DFT results

r²SCAN, for one domain at 0 K run on Li2YReO6 [R3] finished: abs(d_33) = 5.0 pC/N
PBE with spin-orbit coupling, by independent particles and with the shift to HSE06's gap, at long wavelengths run on LiZr2N3 [C2/m, No. 12], gap: HSE06, wavelength: 589, thickness: 500 finished: static refractive index (independent-particle approximation with spin-orbit coupling) = 3.02, static birefringence Δn (IPA, with SOC) = 0.063
DFT (r2SCAN) run on MgNb2O4 [Pm, No. 6] finished: mean atomic volume = 11.2 Å³ per atom
DFT (PBEsol) run on Li2HPO4 [Pmn2_1, No. 31] finished: volumetric mass density = 2.31 g/cm3
DFT (r2SCAN) run on Hg3TeO6 [Ia-3, No. 206] finished: ΔE_f = -0.71 eV atom⁻¹
r²SCAN+rVV10 run on Cs2SnP2 [Ibam] finished: net magnetic moment μ = 0.00 μB/atom
Boltzmann equation in PET-MAD, on a structure that the potential relaxed and DFT didn't run on CsCuTeO3 [P21/m], temperature: 300 finished: average phonon thermal conductivity at 300 K from Boltzmann transport with an ML potential = 0.90 W/(m·K), MLIP-BTE lattice thermal conductivity κ_L in the best-conducting direction at 300 K = 1.09 W/(m·K), MLIP-BTE phonon thermal conductivity at 300 K, minimised over all directions = 0.65 W/(m·K), κ_ph anisotropy ratio (max/min, 300 K, MLFF + BTE) = 1.69, mean lattice contribution to the thermal conductivity at 300 K with all elements monoisotopic (Boltzmann equation, machine-learnt potential) = 0.90 W/(m·K), mode-averaged relative phonon linewidth ⟨Γ/ω⟩ (MLFF + BTE, 300 K) = 3.8 %
r²SCAN+rVV10 run on AlPO4 [C2221] finished: mean atomic volume = 13.7 Å³ per atom; vs experiment: AlPO4 (P3121): volume = 12.89 Å³/atom (diffraction)
DFT (r2SCAN) run on YPS [Pnma, No. 62] finished: volumetric mass density = 4.20 g/cm3, decomposition energy ΔE_d (compound minus competing phases) = -41 meV/atom, cohesive energy E_c = 5.29 eV atom⁻¹
DFT (r2SCAN) run on Li2PdZnGa2 [P-3m1] finished: net magnetic moment μ = 0.00 μB/atom
DFT (PBEsol) run on Th3IrPt2Al3 [P-62m, No. 189] finished: mean atomic volume = 20.6 Å³ per atom
r²SCAN+rVV10 run on PbInCl3 [R3c] finished: static dielectric constant = 26.4
Boltzmann equation in PET-MAD, on a structure that the potential relaxed and DFT didn't run on SrAl2GeO6 [P6_3/m, No. 176], temperature: 300 finished: average phonon thermal conductivity at 300 K from Boltzmann transport with an ML potential = 10.58 W/(m·K), MLIP-BTE lattice thermal conductivity κ_L in the best-conducting direction at 300 K = 12.81 W/(m·K), MLIP-BTE phonon thermal conductivity at 300 K, minimised over all directions = 6.11 W/(m·K), κ_ph anisotropy ratio (max/min, 300 K, MLFF + BTE) = 2.10, mean lattice contribution to the thermal conductivity at 300 K with all elements monoisotopic (Boltzmann equation, machine-learnt potential) = 10.89 W/(m·K), mode-averaged relative phonon linewidth ⟨Γ/ω⟩ (MLFF + BTE, 300 K) = 1.2 %
HSE06 with spin-orbit coupling run on CsBi3O4I2 [Amm2, No. 38] finished: proportion of conduction band edge spin polarization along one axis, HSE06 hybrid functional = 51 %, CB-edge spin splitting Δ_c from HSE06 = 205 meV, E_g (HSE06+SOC) = 1.99 eV, HSE06 share of the spin texture along one axis near the VBM = 90 %, VB-edge spin splitting Δ_v from HSE06 = 9 meV, Rashba parameter at the conduction band minimum (HSE06) = 1.56 eV Å
DD-r²SCANH with spin-orbit coupling run on Cs4PbO3 [P2_1, No. 4] finished: DD-r2SCANH minimum direct gap minus fundamental gap = 0.03 eV
DFT (r2SCAN) run on Ti2Ag2Al [I4/mmm, No. 139] finished: C* (CIE L*C*h) = 3, L* = 83, color coordinate b* = 1, minimum plasma frequency over polarization directions = 2.61 eV, planar-surface α_s = 38 %, −ε′/ε″ (300 nm) = 0.79